{"formula": "stannite-type CdCu2GeTe4", "xc": "r2SCAN", "mass per unit volume [g/cm^3]": 5.955, "average nearest-neighbor distance [Å]": 2.614, "unit cell dimension a [Å]": 6.183, "unit-cell parameter c [Å]": 12.00, "mean Ge-site bond distance (CN = 4) [Å]": 2.641, "observed": "density 6.05 g/cm³ (tetragonal), a = 6.127 Å (tetragonal, X-ray diffraction)"}
{"formula": "LiZn2GaSe4", "sg": "I-42m", "xc": "PBEsol", "hole eff. mass (directional harmonic avg.) [mₑ]": 0.343, "G_VRH [GPa]": 22.75, "Young's modulus (Voigt–Reuss–Hill average) [GPa]": 59.56, "C11 [GPa]": 70.57, "C12 [GPa]": 40.36}
{"formula": "VPbO2", "sg": "R-3m", "case": "-2% uniaxial strain along [11-20]", "xc": "BEEF-vdW", "net spin moment [Bohr magnetons per atom]": 0.45}
{"formula": "C40 vanadium disilicide", "case": "uniaxially strained by +2.4% along [11-20], zero transverse strain", "xc": "LDA", "N(E) within ~0.2 eV of EF [states/eV per atom]": 0.578, "ΔE vs. the undeformed cell [meV/atom]": 8.274, "axial stress under uniaxial loading (tensile positive) [GPa]": 8.859}
{"formula": "AgCsSeF6", "sg": "P312, #149", "case": "with the lattice vectors of CsKSeF6", "xc": "PBEsol", "computed Eg [eV]": 3.92}
{"formula": "W2SO5", "sg": "P4mm, #99", "xc": "PBEsol", "atomic volume [A^3/atom]": 17.8}
{"formula": "AgPt", "sg": "Pmmn, #59", "xc": "AM05", "atomic volume [A^3/atom]": 15.7}
{"formula": "gallium(II) sulfide", "sg": "R3m, #160", "case": "+3% (0001) biaxial strain, out-of-plane dimension fixed", "xc": "rev-vdW-DF2", "computed Eg [eV]": 0.84, "observed": "GaS (3-layer polytype, R3m): band gap 2.53 eV (nanostructure, optical)"}
{"formula": "BAl2As2Sb", "sg": "Pm, #6", "xc": "MACE-MPA-0 (machine-learned potential)", "formation energy per atom [eV per atom]": -0.12}
{"formula": "Zr3GeO8", "sg": "I-42m, #121", "xc": "r2SCAN", "static dielectric constant κ": 23.1}
{"formula": "AlRhMo2", "sg": "Pmmm, #47", "xc": "LDA", "N(E) within ~0.2 eV of EF [states/eV per atom]": 0.579, "Fermi-surface average of vF [10⁵ m/s]": 4.274}
{"formula": "Cs3F2Br", "sg": "P-3m1, #164", "case": "-1.5% isotropic strain within the (10-10) plane", "xc": "PBEsol+D3", "ΔE vs. the undeformed cell [meV/atom]": 1.344, "average in-plane normal stress (+ tensile, − compressive) [GPa]": -0.463}
{"formula": "NbTaCSe2", "sg": "P3m1, #156", "xc": "BEEF-vdW", "N(E) within ~0.2 eV of EF [states/eV per atom]": 0.202}
{"formula": "Au3Pd", "sg": "P63/mmc", "xc": "AM05", "N(E) within ~0.2 eV of EF [states/eV per atom]": 0.315}
{"formula": "Hg2Be3Se3Te2", "sg": "Cm, #8", "xc": "LDA", "remark": "doubtful: the gap is so narrow that the bands may be inverted", "hole eff. mass (directional harmonic avg.) [mₑ]": 0.486}
{"formula": "Cd2Zn2Se3Te", "sg": "Pm, #6", "xc": "PBEsol", "G_VRH [GPa]": 18.48, "Young's modulus (Voigt–Reuss–Hill average) [GPa]": 49.55, "Poisson's ratio from the Hill-averaged bulk and shear moduli": 0.341, "isotropic aggregate VP [km s⁻¹]": 3.684, "transverse wave speed cT in a polycrystalline solid [km s⁻¹]": 1.811, "elastic Debye temperature θD [K]": 203.0}